Computed values

* Tm2S3 (Ia-3): vdW-DF3-opt2 formation energy -2.18 eV per atom
* half-Heusler titanium nickel stannide: vdW-DF2 bulk modulus 102 GPa; vs experiment: bulk modulus = 124.9 GPa
* tetragonal Gd-Ag compound GdAg$_{2}$ (I4/mmm): HSEsol (remark: in its own antiferromagnetic order) magnetic moment 0.00 μB per atom
* skutterudite cobalt triantimonide: r²SCAN+D3 longitudinal speed of sound 4.93 km/s, transverse speed of sound 2.97 km/s, Debye temperature 344 K; vs experiment: longitudinal speed of sound = 4.65 km/s (skutterudite, 298 K, 95% dense), transverse speed of sound = 2.8 km/s (skutterudite, 298 K, 95% dense), Debye temperature = 307 K (skutterudite, 298 K, from elastic constants, 99.5% dense)
* Be2SiO4 (R-3): HSE06 volume 8.8 Å³ per atom; vs experiment: volume = 8.82 Å³/atom (diffraction)
* eskolaite (chromic oxide): revPBE+D3 highest phonon at Γ with LO-TO splitting 665 cm⁻¹
* dioptase (CuSiO$_{3}$·H$_{2}$O): BLYP formation energy -1.56 eV per atom; vs experiment: formation enthalpy = -324.8 kcal/mol for CuSiO3(H2O) (dioptase)
* orthorhombic barium tin sulfide (Ba$_{8}$Sn$_{4}$S$_{15}$) (Pca2$_{1}$): LDA lattice constant a 28.089 Å, lattice constant b 8.300 Å, lattice constant c 24.979 Å
* monoclinic B2 Ba1 Cu1 O5 (C2): PBEsol+U (remark: on the crystal relaxed again in that) electronic permittivity 3.23
* zinc-blende beryllium selenide (F-43m), on the r2SCAN structure: CAM-B3LYP theoretical least direct gap 8.30 eV; vs experiment: smallest direct gap = 5.5 eV (zincblende, direct gap at zone centre)
* hexagonal nickel monosulfide: r²SCAN+D4 lattice constant a 3.451 Å, lattice constant c 5.379 Å; vs experiment: a = 3.439, c = 5.348 Å (NiAs type, form stable above 485 C)
* calcite-type ferric borate, on the r2SCAN+U structure: r²SCAN+U with independent particles and HSE06's gap, where absorption reaches 1 per μm theoretical optical gap 3.73 eV
* hexagonal thallium metal (P6$_{3}$/mmc): BEEF-vdW elastic constant C33 41.0 GPa, elastic constant C44 6.0 GPa, elastic constant C66 3.5 GPa; vs experiment: C33 = 54.9 GPa (α-Tl, hcp), C44 = 7.3 GPa (hexagonal, single crystal, 298 K, adiabatic), C66 = 2.7 GPa (hcp, 300 K)
* 1:2 ordered perovskite barium magnesium niobium oxide: PBEsol lattice constant a 5.751 Å, lattice constant c 7.059 Å; vs experiment: a = 5.775, c = 7.088 Å (1:2 ordered hexagonal perovskite)
* gamma-Ni$_{31}$Si$_{12}$: OFR2 lattice constant a 6.593 Å, lattice constant c 12.139 Å; vs experiment: a = 6.667, c = 12.277 Å (γ, Ni31Si12 type)
* monoclinic rubidium lead chloride (RbPb$_{2}$Cl$_{5}$) (P2$_{1}$/c): r²SCAN+D4 lattice constant a 8.992 Å, lattice constant b 7.995 Å, lattice constant c 12.541 Å, cell angle β 90.14 degrees
* CsCl-type LuPd (Pm-3m): HSE06+D3 formation energy -1.03 eV per atom
* ScAu2 (I4/mmm): optB86b-vdW formation energy -0.86 eV per atom; vs experiment: formation enthalpy = -250.2 kJ/mol (high-temperature direct synthesis calorimetry)
* PbFCl-type barium fluoride chloride: r²SCAN+D3 volume 23.1 Å³ per atom; vs experiment: volume = 23.25 Å³/atom (diffraction)
* orthorhombic Eu3 S9 Sb4 (Pnma): r2SCAN spin moment of Eu 6.81 μB
* tetragonal bismuth copper selenium oxide (P4/nmm), on the r2SCAN structure: PBE0 theoretical band gap 1.75 eV; vs experiment: band gap = 0.8 eV (ZrSiCuAs type, approximate)
* andradite garnet Ca$_{3}$Fe$_{2}$Si$_{3}$O$_{12}$: revPBE volume 11.6 Å³ per atom; vs experiment: volume = 10.97 Å³/atom (293 K, diffraction)
* hexagonal B12 Ga3 I1 K3 S12 Sm1 (P6$_{3}$22), on the r2SCAN structure: G0W0@HSE06 (remark: 4f levels left out) theoretical least direct gap 4.47 eV; vs experiment: optical gap = 2.35 eV (diffuse reflectance)
* α-GeSe (Pnma): r2SCAN formation energy -0.20 eV per atom; vs experiment: formation enthalpy = -50.3 kJ/mol (298.15 K, fluorine combustion calorimetry)